Simulation summary

[DFT-r2SCAN] monoclinic TlGaSe2 (space group C2/c): electronic permittivity by r2SCAN = 7.46 [measured: electronic permittivity = 7.84 (in the basal plane, 300 K, Wemple-DiDomenico fit to the visible and near-infrared index)]
[DFT-r2SCAN] PdB3 (space group P-1): volume = 9 Å³/atom